Simulation summary

formula & space group & functional & result & experimental value \\
\hline
YTiZr6Cu4 & I4mm, No. 107 & r2SCAN-L & mean density of states in a window of roughly ±0.4 eV centred on E_F 0.769 states/eV per atom & - \\
RuC4O4 & Ibam, No. 72 & r2SCAN+rVV10 & lattice parameter a 6.726 Å; b 13.88 Å; cell parameter along the c axis 5.718 Å; D_calc 2.651 g/cm³; average nearest-neighbor distance ⟨d_NN⟩ 1.238 Å & a = 7.06 Å (295 K, powder X-ray diffraction, on the paper's own axes) \\